Task: estimate the r²SCAN+U result for FrFeF3 [C2221].
Answer: formation energy per atom -2.71 eV per atom

Q: What does r²SCAN+rVV10 give for trigonal Cl1 Hg6 I5 [P3m1, trigonal]?
A: The formation energy per atom is -0.31 eV per atom.

Task: estimate the r2SCAN meta-GGA result for cubic Na2 Sn1 Sr1 [F-43m, cubic].
Answer: formation energy per atom -0.39 eV per atom

Q: What does r2SCAN meta-GGA give for tetragonal Ca1 Gd2 N1 Tl1 [P4/mmm, tetragonal]?
A: The formation energy per atom is -1.00 eV per atom.

Q: What does DFT (PBE) give for tetragonal Cr2 H2 Zr1 [I-4, tetragonal] (no spin)?
A: The formation energy per atom is -0.11 eV per atom.

Task: estimate the r2SCAN meta-GGA result for orthorhombic Au1 H2 Y1 [Cmcm, orthorhombic].
Answer: formation energy per atom -0.58 eV per atom

Task: estimate the r2SCAN meta-GGA result for tetragonal Co2 Cs1 Se2 [I4/mmm, tetragonal].
Answer: formation energy per atom -0.61 eV per atom

Q: What does r2SCAN meta-GGA give for monoclinic La3 Sb2 Te4 [P2_1/m, monoclinic] (no spin)?
A: The formation energy per atom is -1.54 eV per atom.

Task: estimate the r2SCAN meta-GGA result for cubic Si1 Sn1 Ta6 [Pm-3, cubic].
Answer: formation energy per atom -0.16 eV per atom

Q: What does r2SCAN meta-GGA give for orthorhombic Lu1 Ni1 Sn1 [Pnma, orthorhombic]?
A: The formation energy per atom is -0.66 eV per atom.

Task: estimate the r²SCAN+rVV10 result for monoclinic F6 Hf1 Tl2 [C2/c, monoclinic].
Answer: formation energy per atom -3.20 eV per atom

Task: estimate the r²SCAN+rVV10 result for tetragonal La2 Mg1 Si2 [P4/mbm, tetragonal].
Answer: formation energy per atom -0.73 eV per atom

Task: estimate the r²SCANh result for tetragonal Be1 N2 Ti1 [I-42d, tetragonal].
Answer: formation energy per atom -1.38 eV per atom

Task: estimate the r²SCAN+U result for rhombohedral Fe7 O12 Ti1 [R-3m, rhombohedral].
Answer: formation energy per atom -1.87 eV per atom

Task: estimate the r2SCAN meta-GGA result for rhombohedral Be3 F9 Li1 Sr1 [R3, rhombohedral].
Answer: formation energy per atom -3.59 eV per atom

Task: estimate the r²SCAN+rVV10 result for trigonal Cd3 Na1 Rh1 [P-3m1, trigonal].
Answer: formation energy per atom -0.06 eV per atom

Q: What does r2SCAN meta-GGA give for NbMo3 [Immm]?
A: The formation energy per atom is -0.09 eV per atom.

Task: estimate the HSEsol result for rhombohedral Cu2 Mg2 S1 Se2 [R3m, rhombohedral].
Answer: formation energy per atom -0.90 eV per atom

Task: estimate the r²SCAN+rVV10 result for trigonal As2 Cd2 Ra1 [P-3m1, trigonal].
Answer: formation energy per atom -0.74 eV per atom

Q: What does r2SCAN meta-GGA give for tetragonal Mn1 Te2 [I4_1/amd, tetragonal]?
A: The formation energy per atom is -0.22 eV per atom.
In experiments on Mn1 Te2 (Pa-3), the formation enthalpy is -125 kJ/mol, or -0.431 eV per atom (at 298 K, from electromotive forces at 300–450 K).

Q: What does HSE06 hybrid DFT give for InTa3O9 [C2]?
A: The formation energy per atom is -2.66 eV per atom.

Q: What does r2SCAN meta-GGA give for hexagonal Bi1 Gd1 Rh1 [P6_3mc, hexagonal]?
A: The formation energy per atom is -0.76 eV per atom.

Task: estimate the DFT (PBE) result for tetragonal Cu1 Ti2 [I4/mmm, tetragonal].
Answer: formation energy per atom -0.13 eV per atom
Experiment gives it a formation enthalpy of -24.6 kJ/mol (calorimetry).

Q: What does r²SCAN+rVV10 give for monoclinic Fe1 Rb1 S2 [C2, monoclinic]?
A: The formation energy per atom is -0.93 eV per atom.